{"compound": "orthorhombic LiMnO2", "system": "(010) biaxial strain, ε = +1.5%", "method": "PET-OMat-S+D3(BJ) (machine-learned potential)", "cell volume per atom [A^3/atom]": 9.5, "measured": "unstrained LiMnO2 (Pmmn): volume 9.23 Å³/atom (diffraction)"}
{"compound": "Hf2TaC2N", "space_group": "P-3m1", "method": "LAK", "electronic DOS in a window of about ±0.2 eV centered on the Fermi energy [states/eV per atom]": 0.226}